LAK run on Ce2TeS in P4/mmm, biaxially strained by +1% in the (100) plane (remark: doubtful) finished: DOS within ~0.2 eV of E_F = 0.819 states/eV per atom, DOS spin polarization near E_F = 40.65 %
r2SCAN run on B2 RhAl, at 15 gigapascals finished: DOS within ~0.2 eV of E_F = 0.209 states/eV per atom, Fermi velocity averaged over the Fermi surface = 6.667 10⁵ m/s, m.p. = 3416 K [measured: RhAl (Pm-3m) at ambient pressure: melting point = 2333 K (phase-diagram study by thermal analysis)]
PBE run on IrAuAg2 in Pmm2 finished: DOS within ~0.2 eV of E_F = 0.741 states/eV per atom
LDA run on A15 Mo3Ga in Pm-3n, at 3 GPa finished: DOS within ~0.2 eV of E_F = 0.432 states/eV per atom
r2SCAN run on YAg3Si2 in P6/mmm finished: DOS within ~0.2 eV of E_F = 0.361 states/eV per atom
PBEsol run on rocksalt LaS in Fm-3m, at 1.5 gigapascals finished: DOS within ~0.2 eV of E_F = 0.536 states/eV per atom, Fermi velocity averaged over the Fermi surface = 7.335 10⁵ m/s
optB88-vdW run on NbSnS4 in P2/m, uniaxial strain ε = -2.25% along [010] finished: DOS within ~0.2 eV of E_F = 0.408 states/eV per atom
PBE+rVV10L run on HfNbGe4 in F222, biaxially strained by +3% in the (001) plane finished: DOS within ~0.2 eV of E_F = 0.332 states/eV per atom